First-principles data

mBJ run on O6PbSrZr2 [Pmm2] finished: average electron effective mass = 0.82 m_0
LDA run on Pd finished: bulk modulus K = 227 GPa; vs experiment: bulk modulus 190 GPa (powder, X-ray diffraction in a diamond anvil cell to 80 GPa)
PBE run on AlCu2GaS4 [I-4], under biaxial strain of -3% in the (001) plane finished: theoretical band gap Eg = 1.24 eV
r2SCAN run on Hf2S2SeTe, nanosheet, biaxial strain ε∥ = +1% finished: average electron effective mass = 0.44 m_0
PBEsol run on Bi2FeLaO6 [R3] finished: D_calc = 8.012 g/cc, average nearest-neighbor distance ⟨dNN⟩ = 2.140 angstrom, unit-cell parameter a = 5.910 angstrom, average Bi-site bond length (3 nearest neighbors) = 2.308 angstrom
PBE run on ordered Hf0.75Zr0.25O2 [P-4m2] finished: V/N = 11.4 A^3/atom
PBE run on FeCo2S4 [C2/m] finished: magnetic moment = 0.26 Bohr magnetons per atom
PET-OMat-S (machine-learned potential) run on ordered Ga0.5Al0.5Sb [P-4m2] finished: E_f = -0.14 eV per atom
CHGNet 0.3.0+D3(BJ) (machine-learned potential) run on PbFCl-type BrFSr, -3% strain along [110], no Poisson relaxation finished: energy relative to the unstrained structure = 5.129 meV atom⁻¹, σ (uniaxial, tension positive) = -2.665 GPa
CHGNet 0.3.0 (machine-learned potential) run on Sc3InN4 [R-3m], -0.75% uniaxial strain along [1-100] finished: energy relative to the unstrained structure = 0.346 meV atom⁻¹, σ (uniaxial, tension positive) = -1.202 GPa
r2SCAN run on Sr2CrTiO6 [Fm-3m] finished: E_f = -3.09 eV per atom
PBEsol run on YCo2Si2 [I4/mmm], on the lattice of LaCo2Si2 finished: DOS near EF (about ±0.2 eV) = 0.631 states/eV per atom, intraband plasma frequency ωp (isotropic average) = 3.818 eV, Drude plasma frequency for light polarized in the basal plane = 3.295 eV, intraband plasma frequency ωp (E ∥ c) = 4.692 eV, ρ0λ averaged over transport directions = 14.25 10⁻¹⁶ Ω m², product of resistivity and electron mean free path in the ab plane = 16.96 10⁻¹⁶ Ω m²
PBEsol run on NbIrSi [Pnma] finished: D_calc = 11.85 g/cc, average nearest-neighbor distance ⟨dNN⟩ = 2.485 angstrom, unit-cell parameter a = 6.394 angstrom, b-axis length = 3.781 angstrom, unit cell dimension c = 7.263 angstrom, average Nb-site bond length (15 nearest neighbors) = 2.947 angstrom; vs experiment: a = 6.413, b = 3.795, c = 7.277 Å (diffraction, on the paper's own axes)
r2SCAN+D4 run on wurtzite AsIn [P6_3mc] finished: V/N = 28.2 A^3/atom; vs experiment: AsIn (F-43m): volume 27.79 Å³/atom (diffraction)
Stillinger-Weber (force field) run on ordered CdSe0.5S0.5 [Pmn2_1], under biaxial strain of +1.5% in the (001) plane, other dimensions fixed finished: energy relative to the unstrained structure = 4.822 meV atom⁻¹, avg. in-plane stress (+ = tension) = 1.911 GPa
PBE run on HfO6Sr2Zr [P4/mmm] finished: theoretical band gap Eg = 3.52 eV